First-principles data

Crystal; Space group; System; Functional; Remark; Cell volume per atom [A^3/atom]; measured
VMoN₂; No. 187; -; GGA-PBE; -; 9.4; -
Pb₂Co₃La; No. 191; at 3 gigapascals; GGA-PBEsol; -; 18.1; -
Al₂GaSc₂P₅; No. 44; -; GGA-PBEsol; -; 22.2; -
MnRh; Pm-3m; +1% biaxial strain in the (001) plane; GGA-PBE; -; 14.2; unstrained MnRh (Pm-3m): volume 14.10 Å³/atom (diffraction)
TaLaBa₂O₆; No. 148; at 4 gigapascals; GGA-PBE; -; 16.0; -
ordered Ga₀.₅Al₀.₅Sb₀.₂₅As₀.₇₅; No. 42; at 2 gigapascals; GFN1-xTB (tight binding); -; 23.1; -
double perovskite AlSr₂SbO₆; -; -; PET-OMat-S (machine-learned potential); -; 12.1; -
PbLi₂Sb₂O₇; No. 139; -; GGA-PBEsol; -; 12.0; -
CdGaInO₄; No. 160; -; GGA-PBEsol; -; 12.7; -
FeMn₃La₄Si₄; No. 25; biaxially strained by +1.5% in the (001) plane; PET-OMat-S (machine-learned potential); -; 21.1; -
ordered Hf₀.₅Ti₀.₅SiO₄; No. 6; biaxially strained by -1% in the (001) plane; GGA-PBE; -; 9.7; -
In₃Cu; No. 166; -; SevenNet-l3i5 (machine-learned potential); -; 22.8; -
B2 AlNi; -; [001] axis strained uniaxially by -1.6%; GGA-PBE; -; 12.1; unstrained AlNi (Pm-3m): volume 11.96 Å³/atom (diffraction)
ReMoS₄; No. 12; -; r2SCAN+D3(BJ); -; 17.7; -
Ir₃RuO₈; No. 148; -; AM05; -; 9.5; -
hexagonal-diamond Ge; P63/mmc; -2% biaxial strain in the (0001) plane; PBE+rVV10L; -; 23.1; unstrained Ge (Fd-3m): volume 22.64 Å³/atom (298 K, diffraction)
face-centered cubic Au; -; -; LDA; -; 16.5; volume 16.88 Å³/atom (293 K, diffraction)
ordered GaSe₀.₅S₀.₅; No. 187; -; PBE+D3(BJ); -; 23.0; -
Nb₂ScKO₆; No. 123; at 15 gigapascals; GGA-PBE; -; 11.9; -
TiTa; Cmmm; -1.5% uniaxial strain along [100]; EAM (force field); -; 17.8; -
CrSSe; No. 156; -; rev-vdW-DF2; -; 18.3; -
FeLiP₂O₇; No. 4; [001] axis strained uniaxially by -1%; GGA-PBE; not the ground state; 12.3; unstrained FeLiP2O7 (P21): volume 11.60 Å³/atom (diffraction)
NbAlO₄; No. 115; at 20 gigapascals; GGA-PBEsol; -; 8.9; -
ordered Ba₀.₅Sr₀.₅Sn₀.₇₅Si₁.₂₅; No. 8; -; MACE-MPA-0 (machine-learned potential); -; 28.2; -